At the MACE-MPA-0 (machine-learned potential) level, Ni6TaGeSi in P-6 shows an elastic constant C44 of 49.39 GPa.

Experiment gives unstrained AgAlSe2 (I-42d) a volume of 23.83 Å³/atom (diffraction). According to PBE+D3(BJ), chalcopyrite silver aluminium diselenide (under biaxial strain of +3% in the (110) plane) has a volume of 25.2 Å³/atom.

According to r2SCAN+D3(BJ), chalcopyrite MgSnAs$_{2}$ in I$\bar{4}$2d has an electron effective mass of 0.09 m_e.

At the DFT-PBEsol level, Sr3InNbO7 in I4mm shows a calculated band gap of 0.00 eV.